Computed values

1. beta-TeO3, at 4 GPa: DFT (r2SCAN) (remark: doubtful: two programs disagree under PBEsol) calculated electronic band gap 2.13 eV [experimental value: TeO3 (VF3-type rhombohedral (phase I, beta-TeO3), R-3c) at ambient pressure: band gap 3.25 eV (powder)]
2. Al4 As3 P1 (Pmm2, #25): evGW@r2SCAN calculated electronic band gap 2.22 eV
3. Ba1 Ca2 P2 (P-3m1, #164): r2SCANh calculated electronic band gap 2.31 eV
4. Ge3 Ir1 Sr1 (Fmm2, #42): DFT (r2SCAN) calculated electronic band gap 0.00 eV
5. L12 NbRu3 (Pm-3m), -2.4% biaxial strain in the (111) plane: hybrid DFT (HSE06) calculated electronic band gap 0.00 eV [experimental value: unstrained NbRu3 (phase not stated): band gap 0 eV (a metal, no gap)]
6. Mg1 Se2 Zn1 (P-4m2, #115), periodic 2/2 multilayer: hybrid DFT (HSE06) calculated electronic band gap 2.93 eV
7. Sc3 W1 Zn2 (P4/mmm, #123): HSE12s (remark: doubtful: it relaxed to a cell whose proportions differ from the given one's by over 8%) calculated electronic band gap 0.00 eV
8. Ni1 Si1 Sr1 (P4/nmm, #129), +0.5% biaxial strain parallel to (001): hybrid DFT (HSE06) calculated electronic band gap 0.00 eV
9. Al1 As4 N1 Sb4 (I-4, #82): hybrid DFT (HSE06) (remark: doubtful) calculated electronic band gap 0.31 eV
10. tetragonal CaWO4, uniaxial strain ε = -1% along [001]: RS-DDH calculated electronic band gap 6.70 eV
11. Ba3 Br1 Cl5 (Amm2, #38): DFT (PBEsol) calculated electronic band gap 4.33 eV
12. Cd3 Hg1 Te4 (I-42m, #121): HISS+SOC calculated electronic band gap 1.08 eV [experimental value: Cd0.75Hg0.25Te (alloy, F-43m): optical gap 1.15 eV (film, electrodeposited as x = 0.72, annealed at 300 C with Hg loss, optical absorption)]
13. Au1 I4 Tl1 (C2/m, #12): rVV10 calculated electronic band gap 0.18 eV
14. Br3 Cl1 I8 (P1, #1): HSE06+D3(BJ) calculated electronic band gap 2.04 eV
15. zinc-blende SiGe (F-43m), +2.4% biaxial strain in the (110) plane, other dimensions held: TPSSh calculated electronic band gap 0.98 eV [experimental value: Si0.5Ge0.5 (alloy, amorphous): optical gap 1.45 eV (film, hydrogenated a-Si,Ge:H, about 50 at.% Ge, glow discharge, Tauc plot)]
16. Al2 As3 Ga1 In1 Sb1 (Cm, #8): TASK calculated electronic band gap 1.14 eV
17. Be1 S4 Zn3 (Amm2, #38): DD-r2SCANH calculated electronic band gap 4.52 eV
18. Be1 Se2 Zn1 (Pmc2_1, #26): GW (G₀W₀@PBE) calculated electronic band gap 3.60 eV
19. In2 O3 S3 Si2 (P1, #1), uniaxial strain ε = +1% along [001]: mTASK calculated electronic band gap 2.84 eV
20. Ca1 N1 Ni1 P1 (P4/nmm, #129): HSE03 calculated electronic band gap 0.00 eV
21. YKSe2 (P-3m1), on the lattice of YAgSe2: r2SCANh calculated electronic band gap 2.68 eV
22. Ag1 Al1 Se2 (P-4m2, #115): mTASK calculated electronic band gap 2.63 eV [experimental value: Ag1 Al1 Se2 (I-42d): band gap 2.7 eV (powder, diffuse reflectance)]
23. 1T-SiTe2 (P-3m1, #164): HISS+SOC calculated electronic band gap 0.00 eV
24. Hf1 Se2 Te2 Zr1 (Pm, #6): HSE06+D3(BJ) calculated electronic band gap 0.00 eV
25. HfTaVC2 (C2): hybrid DFT (HSE06) calculated electronic band gap 0.00 eV
26. At3 Cs1 Rb2 (P-3m1, #164), +0.5% biaxial strain parallel to (0001): hybrid DFT (HSE06) calculated electronic band gap 3.91 eV
27. Ga1 In1 O8 V2 (C2/m, #12): hybrid DFT (HSE06) calculated electronic band gap 4.70 eV
28. Pb7S5Se2 (R-3m): hybrid DFT (HSE06) calculated electronic band gap 0.81 eV
29. La1 Pd1 Pt1 Y1 (F-43m, #216): hybrid DFT (HSE06) calculated electronic band gap 0.00 eV
30. As1 Ca2 Cd1 Sb1 (Cmc2_1, #36), same cell size and shape as Ca2MgAsSb: hybrid DFT (HSE06) calculated electronic band gap 1.33 eV
31. Co1 Nb10 Rh1 (C2/m, #12), -3% biaxial strain parallel to (100): hybrid DFT (HSE06) calculated electronic band gap 0.00 eV
32. C4 N6 (Cmce, #64), at 4 GPa: CAM-B3LYP calculated electronic band gap 6.08 eV